Task: estimate the GW (G0W0 from r²SCAN) result for Cu2InGaTe2Se2 [#5].
Answer: calculated E_gap 0.91 eV

Task: estimate the r2SCAN result for SrPdZnGa2 [#119].
Answer: shear modulus 17.1 GPa, Young's modulus (Y) 47.5 GPa, ν 0.38 and universal anisotropy 1.9

Q: What does r²SCAN with HSE06 band edges give for a native vanadium interstitial in wolframite-type indium vanadate [#13] (remark: further charges may be stable)?
A: The classical barrier for nonradiative hole capture in charge state +4 is 0.31 eV and the emission peak energy for radiative hole capture in charge state +4 is 1.04 eV.

Q: What does r²SCAN+rVV10 give for BaAuSnTe3 [#11]?
A: The abs(CQ) for Au is 275 MHz and the highest-frequency Au NQR line is 154 MHz.

Q: What does HSE06 give for a vacant calcium site (Va_Ca) in Ba2CaAl2As4 [#12] (remark: further charges may be stable)?
A: The (0/2+) defect level above the top of the valence band is 0.18 eV, the (0/2+) defect level below the bottom of the conduction band is 0.66 eV, the (2−/0) defect level above the top of the valence band is 0.52 eV and the (2−/0) defect level below the bottom of the conduction band is 0.32 eV.

Task: estimate the r2SCAN result for the 193Ir Mössbauer spectrum of Sc6IrGa3 [P21/m].
Answer: ΔEQ(Ir) -1.99 mm/s, zz component of the Ir electric-field-gradient tensor in its principal axis system -12.2 ×10²¹ V/m² and iridium electric field gradient (EFG) asymmetry parameter 0.57

Task: estimate the r2SCAN result for SrGaH5 [#62] (temperature: 300 K).
Answer: frequency below which phonons contribute 90% of κL in 100 nm grains 313 cm⁻¹

Task: estimate the r2SCAN result for the 197Au Mössbauer spectrum of Sr2AuZn [Amm2].
Answer: ΔEQ(Au) 1.96 mm/s, zz component of the Au electric-field-gradient tensor in its principal axis system 16.8 ×10²¹ V/m² and gold electric field gradient (EFG) asymmetry parameter 0.80

Q: What does r²SCAN+rVV10 with HSE06 band edges give for Pm-3m LiTl(110) on R3m GeTe(11-20) (remark: this method failed a lab check: a barrier's change between two metals on one substrate)?
A: The hole Schottky barrier is 0.18 eV.

Task: estimate the r2SCAN result for the 189Os Mössbauer spectrum of FrOsF6 [R-3].
Answer: quadrupolar coupling constant at the Os nucleus -1.10 mm/s, zz component of the Os electric-field-gradient tensor in its principal axis system -1.55 ×10²¹ V/m² and osmium electric field gradient (EFG) asymmetry parameter 0.00

Task: estimate the r2SCAN result for ordered Ga0.5Al0.5N [#156] (remark: signs depend on the cell's orientation).
Answer: NLO coefficient d31 -0.70 pm/V and NLO coefficient d33 -0.18 pm/V

Q: What does G0W0 from r²SCAN give for copper aluminum telluride (CuAlTe2) [#122] (based on the r²SCAN-rVV10 crystal structure)?
A: The calculated E_gap is 2.39 eV.
As measured, it has a band gap of 2.18 eV (single crystal, 80 K, absorption edge from transmission and reflection).

Task: estimate the r²SCAN+U shifted to the HSE06 gap result for CsEuMnO3 [#63].
Answer: n at 589 nm 1.04

Q: What does r2SCAN give for RuIrGe2 [#26]?
A: The abs(CQ) for Ir is 384 MHz and the highest-frequency Ir NQR line is 201 MHz.

Q: What does r²SCAN+rVV10 give for iridium(IV) sulfide (IrS2) [#2]?
A: The zz component of the Ir electric-field-gradient tensor in its principal axis system is -23.3 ×10²¹ V/m², the iridium electric field gradient (EFG) asymmetry parameter is 0.29, the abs(CQ) for Ir is 460 MHz and the highest-frequency Ir NQR line is 233 MHz.

Q: What does G0W0 from r²SCAN, plus r²SCAN's shift by spin-orbit coupling give for PbVO2(SeO3)F [#61] (at the r2SCAN geometry)?
A: The calculated E_gap is 4.65 eV.
Measurements on PbVO2(SeO3)F (orthorhombic) find a band gap of 2.69 eV.